DFT results

Crystal & Space group & measured & Functional & Remark & Heat of formation [eV/atom] \\
\hline
breithauptite (NiSb) & No. 194 & formation enthalpy -20 kcal/mol (298 K) & DFT-PBEsol & - & -0.3 \\
HfTeSe & No. 156 & - & optB88-vdW & - & -1.2 \\
cobalt palladium nickel germanide CoPd$_{2}$NiGe$_{4}$ & No. 6 & - & optB86b-vdW & doubtful: it includes the strain energy of another functional's geometry & -0.3 \\
mitrofanovite Pt3Te4 & R-3m & - & DFT (LDA) & doubtful: it includes the strain energy of another functional's geometry & -0.3 \\
ordered Sn$_{0.25}$Ge$_{0.75}$Se & No. 65 & - & SCAN & doubtful: it includes the strain energy of another functional's geometry & -0.2 \\
Cd$_{4}$NSbBr$_{2}$ & No. 119 & - & PET-OMAD-S (machine-learned potential) & - & 0.0 \\
Ga3AlN2Sb2 & Cmm2 & - & PET-MAD-S 1.6 (machine-learned potential) & - & -0.1 \\
AlBNP & No. 25 & - & PW91 & doubtful: it includes the strain energy of another functional's geometry & -0.5 \\
cobalt silicide Co$_{2}$Si & No. 62 & formation enthalpy -28 kcal/mol, or -0.405 eV/atom (298 K) & DFT-r2SCAN & doubtful: it includes the strain energy of another functional's geometry & -0.3 \\
Ga4N3As & P3m1 & - & DFT-PBEsol & - & -0.3 \\
CsCoSiO4 & Pna21 & - & PBE+U & - & -2.3 \\
GeSiCSn & No. 160 & - & PET-OMat-S (machine-learned potential) & doubtful: it includes the strain energy of another functional's geometry & 0.4 \\
cobalt nickel tantalum silicide CoNiTaSi & No. 99 & - & PET-OMat-S (machine-learned potential) & - & -0.3 \\
AlB$_{3}$N$_{4}$ & No. 215 & - & DFT-PBEsol & - & -1.1 \\
zirconium titanium nitride ZrTi$_{2}$N$_{3}$ & No. 71 & - & DFT-PBE & doubtful: it includes the strain energy of another functional's geometry & -1.7 \\
PbTe & Cmcm & PbTe (Fm-3m): formation enthalpy -70.6 kJ/mol (at 298 K) & DFT-PBEsol & - & -0.3 \\
Ti-Mo-Al compound Ti$_{5}$MoAl$_{10}$ & No. 99 & - & DFT-PBEsol & - & -0.4 \\
Li2Mg2CO & R3m & - & DFT-r2SCAN & doubtful: it includes the strain energy of another functional's geometry & -0.7 \\
AuGaSe2 & P-6m2 & - & DFT (LDA) & - & 0.2 \\
scandium silver titanium oxide ScAgTi$_{2}$O$_{6}$ & No. 121 & - & DFT-r2SCAN & - & -2.9 \\
In5Ga3Se5S3 & Pm & - & r²SCAN+D3(BJ) & - & -0.7 \\
Nb-Cr-Sn compound NbCrSn & No. 46 & - & DFT-PBE & - & 0.2 \\
Cu-Ir compound CuIr & No. 187 & - & DFT-PBE & - & 0.1 \\
Sr4Fe6TeO16 & Fmm2 & - & PBE+U & - & -2.1 \\